{"formula": "GaSc2Y3N6", "sg": "P3m1", "xc": "PET-OMat-S (machine-learned potential)", "bulk modulus [GPa]": 169}
{"formula": "ordered Mg2Sn0.5Si0.5O4", "sg": "F-43m", "xc": "GGA-PBEsol", "transverse speed of sound in a polycrystal [km/s]": 4.382, "elastic Debye temperature [K]": 665.8}
{"formula": "Pb2CdSn3S6", "sg": "C2/m", "xc": "HSE", "volume [Å³/atom]": 25.4}
{"formula": "ordered Rb0.2Cs0.4K0.4F", "sg": "C2/m", "xc": "r²SCAN", "remark": "doubtful", "hole mass (harmonic mean over directions) [m_e]": 5.352}
{"formula": "Mg2YFe2", "sg": "I4/mmm", "xc": "SevenNet-0 (machine-learned potential)", "volume [Å³/atom]": 19.6}
{"formula": "MgBaSe2O6", "sg": "R-3", "xc": "GGA-PBEsol", "hole mass (harmonic mean over directions) [m_e]": 2.907, "shear modulus (Hill average) [GPa]": 26.25, "Young's modulus (Hill average) [GPa]": 68.90, "elastic constant C11 [GPa]": 143.4, "elastic constant C12 [GPa]": 55.29}
{"formula": "ordered In0.4Al0.6As0.6P0.4", "sg": "R3m", "xc": "MN15-L", "theoretical band gap [eV]": 1.78}
{"formula": "FeNaS2", "sg": "C2/m", "xc": "GGA-PBEsol", "remark": "not the ground state; doubtful", "energy of formation [eV/atom]": -0.71}
{"formula": "RbCsZnO2", "sg": "I4mm", "xc": "N12", "lowest optical phonon at the zone centre (negative if imaginary) [cm⁻¹]": 54.52}
{"formula": "ordered Mg0.5Zn0.5S0.5Se0.5", "sg": "P4/mmm", "xc": "GGA-PBEsol", "lowest optical phonon at the zone centre (negative if imaginary) [cm⁻¹]": -90.34}
{"formula": "IrBaF6", "sg": "R-3m", "xc": "r²SCAN", "remark": "doubtful: the cells may be in different spin or electronic states, so their differences needn't come from the stated change; without LO-TO splitting", "top optical phonon [cm-1]": 623}
{"formula": "Al4S4TeSe", "sg": "Cm", "case": "-3% biaxial strain in the (100) plane", "xc": "r²SCAN+D3(BJ)", "remark": "without LO-TO splitting", "top optical phonon [cm-1]": 526}
{"formula": "PbCaLi2Br6", "sg": "R3", "xc": "r²SCAN", "energy of formation [eV/atom]": -1.80}
{"formula": "ZnSr3N2O", "sg": "P4/mmm", "xc": "GGA-PBEsol", "remark": "doubtful", "static permittivity": 19.6}
{"formula": "Zn4ScCa", "sg": "Pmmm", "case": "-1% biaxial strain in the (001) plane", "xc": "vdW-DF2", "volume [Å³/atom]": 20.3}
{"formula": "Li2HgI4", "sg": "P-42m", "xc": "DFT-LDA", "mean electron mass [m_e]": 0.21}
{"formula": "Ge3Pb6C", "sg": "R3m", "xc": "GGA-PBEsol", "energy of formation [eV/atom]": 0.62}
{"formula": "Ca4N2HCl", "sg": "R-3m", "xc": "DFT-LDA", "volume [Å³/atom]": 16.4}
{"formula": "LaSr2NaSe4", "sg": "P2/m", "xc": "PBEsol+D3", "energy of formation [eV/atom]": -2.01}
{"formula": "HfTaNb2N4", "sg": "P4mm", "xc": "M06-SX", "density of states within about 0.2 eV of the Fermi level [states/eV per atom]": 0.287}
{"formula": "Al3AgFeMn", "sg": "I4/mmm", "xc": "AM05", "remark": "doubtful: it includes the strain energy of another functional's geometry", "energy of formation [eV/atom]": -0.23}
{"formula": "CuAu-I-type PdMn", "xc": "r²SCAN", "volume [Å³/atom]": 14.9, "observed": "volume = 14.84 Å³/atom (diffraction)"}
{"formula": "TaAu3Al2", "sg": "P4/mmm", "xc": "optPBE-vdW", "density of states within about 0.2 eV of the Fermi level [states/eV per atom]": 0.346}
{"formula": "Hg2Zn2S3Se", "sg": "R3m", "xc": "B1WC", "theoretical smallest direct gap [eV]": 1.099}
{"formula": "Al6PdCa", "sg": "P4/mmm", "xc": "HSE", "volume [Å³/atom]": 19.3}
{"formula": "Co2TiGe", "sg": "Fm-3m", "case": "on the lattice of TiCo2Si", "xc": "GGA-PBEsol", "lowest optical phonon at the zone centre (negative if imaginary) [cm⁻¹]": 230.4}
{"formula": "Zn3BeSeTe2S", "sg": "Pmm2", "xc": "vdW-DF3-opt2", "volume [Å³/atom]": 23.2}
{"formula": "La3Tl3S3Te2Se", "sg": "Cm", "xc": "HSE", "volume [Å³/atom]": 33.1}
{"formula": "InAlPdBa", "sg": "R3m", "case": "on the lattice of BaPdZnIn", "xc": "PET-MAD-S 1.6 (machine-learned potential)", "remark": "without LO-TO splitting", "top optical phonon [cm-1]": 263}
{"formula": "Li2RbP", "sg": "R-3m", "xc": "PET-MAD-S 1.6 (machine-learned potential)", "elastic constant C44 [GPa]": 5.68, "Poisson's ratio (Hill average)": 0.224}
{"formula": "ordered Hf0.5Zr0.5Se1.5Te0.5", "sg": "P3m1", "xc": "r²SCAN+rVV10", "lowest optical phonon at the zone centre (negative if imaginary) [cm⁻¹]": 22.68}
{"formula": "NiIrMnV", "sg": "Pmmm", "case": "+2% uniaxial strain along [100]", "xc": "GGA-PBEsol", "remark": "doubtful", "lowest optical phonon at the zone centre (negative if imaginary) [cm⁻¹]": 153.5}